[HSE] Mn3Ni [#221] (remark: doubtful): theoretical energy band gap = 0.00 eV
[GGA-PBEsol] MgPb7SSe7 [#156] (remark: doubtful: the cells may differ in a second way, such as a distortion that only some of them made, so their differences needn't come from the stated change): theoretical energy band gap = 1.11 eV
[HSE] niobium monoxide [#221], at 2.5 GPa: theoretical energy band gap = 0.00 eV [experimental value: NbO (Pm-3m) at ambient pressure: band gap 0 eV (a metal, no gap)]
[HSE] Y3HfO [#221]: theoretical energy band gap = 0.00 eV
[HSE] ordered Sn0.25Si0.75 [#59], -4.5% uniaxial strain along [010]: theoretical energy band gap = 0.70 eV
[r2SCANh] LiYS2 [#141]: theoretical energy band gap = 3.01 eV
[mBEEF] kesterite Ag2ZnSiS4: theoretical energy band gap = 2.30 eV [experimental value: Ag2ZnSiS4 (monoclinic, Pc): band gap 3.28 eV (direct)]
[HSE] YInSe2 [#160]: theoretical energy band gap = 1.13 eV
[HSE] CaCd5 [P6/mmm], on the lattice of CaAu5: theoretical energy band gap = 0.00 eV
[r2SCAN+D3(BJ)-ATM] YLuO3 [R32], on the lattice of YScO3: theoretical energy band gap = 4.94 eV
[DSH] CdZn3SSe3 [#156]: theoretical energy band gap = 2.38 eV
[GGA-PBEsol] Hg2Pb2TeSe3 [Fmm2] (remark: doubtful: the gap is so narrow that the bands may be crossed or inverted): theoretical energy band gap = 0.05 eV
[HSE] CoPb2 [#140], on the lattice of CoSn2: theoretical energy band gap = 0.00 eV
[HSE] Hf2TiNbGe2 [#115]: theoretical energy band gap = 0.00 eV
[OFR2] Ta2WTiC4 [#65]: theoretical energy band gap = 0.00 eV
[PBEsol+DMFT] MnV2S4 [#2] (remark: not the ground state): theoretical energy band gap = 0.00 eV
[PBEsol0] BeSe [P42/mnm], +1% uniaxial strain along [001]: theoretical energy band gap = 4.27 eV [experimental value: unstrained BeSe (F-43m): band gap 4.0 eV]
[HSE] half-Heusler NbRuSb [#216]: theoretical energy band gap = 1.03 eV
[r2SCAN+rVV10] V2CN [#38], on the lattice of Ta2CN: theoretical energy band gap = 0.00 eV
[HSE] TiNb2Mn3 [P4/mmm]: theoretical energy band gap = 0.00 eV
[HSE12+SOC] ZrTiC [#189]: theoretical energy band gap = 0.00 eV
[revTPSS] Mg2ZnO3 [#139], at 4 GPa: theoretical energy band gap = 2.56 eV
[AM05] SrMg2In2 [#139]: theoretical energy band gap = 0.00 eV
[rev-vdW-DF2] Cs2PbZn2Se3S [#8]: theoretical energy band gap = 1.37 eV